[GGA-PBEsol] ordered Na0.5Li0.5InTe2 in I-4: volume = 35.2 A^3/atom
[MACE-MPA-0 (machine-learned potential)] ZnMo4C2P in P-6m2: volume = 12.6 A^3/atom
[GGA-PBEsol] stannite-type SnHgCu2Se4, uniaxial strain ε = +1.5% along [110]: volume = 24.2 A^3/atom [measured: unstrained SnHgCu2Se4 (I-42m): volume 24.25 Å³/atom (diffraction)]
[HSE06] Al6Zn3ZrHf2 in C2/m: volume = 16.7 A^3/atom